Simulation summary

Compound, Symmetry, Case, Theory, Remark, Result, experimental value
trigonal TaWAl₁₀, "P312, #149", -, EAM (force field), -, single-crystal elastic constant C44 13.78 GPa; Poisson's ratio νH in the Hill approximation 0.375; polycrystalline P-wave velocity 4.270 km/s; transverse sound velocity vt of the polycrystalline aggregate 1.907 km/s; Debye temperature from elastic constants 249.9 K, -
monoclinic LaY₃Si₄, "Cm, #8", Cm order with 39% unlike pairs, PET-OMAD-S (machine-learned potential), -, V/N 22.0 Å³ per atom, -
Ni2AgCu2Al5, C2/m, -, r2SCAN, -, V/N 14.0 Å³ per atom, -
Sc3GeN2, P63/mmc, at 1.5 GPa, r2SCAN, -, lattice constant a 3.216 Å; cell parameter along the c axis 18.66 Å; crystallographic density Dx 4.679 g/cm³; ⟨dNN⟩ 2.317 Å; shortest Ge–neighbor distance in the first coordination shell 2.856 Å; d_max from Ge to its first coordination shell 3.216 Å, -
Ti3VCr2N2, P-3m1, -, r2SCAN, doubtful, "near-Fermi-level density of states (DOS, window half-width ≈ 0.4 eV) 0.680 states/eV per atom; spin polarization near EF 13.59 %; highest spin moment of any atom 3.185 μ_B", -
rhombohedral Al₃Ga₄P₆As, "R3m, #160", -, r2SCAN0, -, calculated Eg 2.68 eV, -
CoPtAuAgSn4, Cm, -, PET-OMat-S (machine-learned potential), without LO-TO splitting, highest optical phonon frequency at Γ 204 cm-1, -
tetragonal CrRu₂Ni₉, "P4/mmm, #123", -, LDA, doubtful: it includes the strain energy of another functional's geometry, ΔEf 0.17 eV/atom, -
trigonal ScInSe₂, "P3̄m1, #164", -, PET-MAD-S 1.6 (machine-learned potential), -, ΔEf -1.34 eV/atom, -
monoclinic Ag₂CuAu₉, "C2/m, #12", "+1.5% biaxial strain in the (100) plane, other dimensions held", PBEsol, -, "near-Fermi-level density of states (DOS, window half-width ≈ 0.4 eV) 0.275 states/eV per atom; energy relative to the unstrained structure 7.778 meV/atom; average of the two in-plane principal stresses (tension taken as positive) 4.800 GPa", -
CsKAu2Cl8, C2, +4.5% shear strain between [010] and [001], r2SCAN, -, energy relative to the unstrained structure 1.638 meV/atom; τ 0.382 GPa, -
Mg2Zn4Se5Te, Cm, -1% biaxial strain in the (100) plane, r2SCAN, -, V/N 24.5 Å³ per atom, -
rhombohedral BaLa₂Fe, "R3̄m, #166", -, r2SCAN, -, single-crystal elastic constant C44 5.20 GPa, -
monoclinic ordered RuAl₁.₅Ga₀.₅, "C2, #5", -, TPSS, doubtful: the gap is so narrow that the bands may be crossed or inverted, calculated Eg 0.11 eV, -
cubic Sc₂Pt₆B, "Fm3̄m, #225", -, r2SCAN, -, ΔEf -1.02 eV/atom, -
rhombohedral La₂VNiO₆, "R3̄, #148", "+1% biaxial strain in the (0001) plane, other dimensions held", PET-OMat-S (machine-learned potential), not the ground state, energy relative to the unstrained structure 2.888 meV/atom; average of the two in-plane principal stresses (tension taken as positive) 3.715 GPa, -
orthorhombic lithium tetraselenophosphate (Li₃PSe₄), "Pmn2₁, #31", -, HSE06, -, V/N 23.2 Å³ per atom, -
C6H8Cl6Cu2N4, P-1, -0.8% biaxial strain in the (001) plane, LDA, not the ground state, net spin moment 0.01 μB per atom, -
monoclinic KNaZn₃O₄, "Cm, #8", +2.25% biaxial strain in the (001) plane, HSE06, -, "calculated direct gap Eg,dir 2.862 eV", -
rhombohedral Ti₆NO, "R3̄, #148", -, RPA@r2SCAN, -, ΔEf -1.22 eV/atom, -
rhombohedral C₃H₁₂GaN, "R3m, #160", at 6 GPa, r2SCAN+D4, -, V/N 7.1 Å³ per atom, "C3H12GaN (R3m) at ambient pressure: volume = 9.78 Å³/atom (150 K, diffraction)"
Mg2AgF5, Cmcm, +2% biaxial strain in the (001) plane, r2SCAN, -, energy relative to the unstrained structure 4.074 meV/atom; average of the two in-plane principal stresses (tension taken as positive) 2.598 GPa, -
C22H14, P-1, at 2 GPa, rVV10, doubtful: the cell isn't fully relaxed, V/N 8.2 Å³ per atom, "C22H14 (P-1) at ambient pressure: volume = 9.68 Å³/atom (293 K, diffraction)"
tetragonal Ta₂Ir₅RuGe₄, "I4/mmm, #139", +2.4% biaxial strain in the (001) plane, PBEsol, -, "near-Fermi-level density of states (DOS, window half-width ≈ 0.4 eV) 0.623 states/eV per atom; average of the two in-plane principal stresses (tension taken as positive) 8.460 GPa", -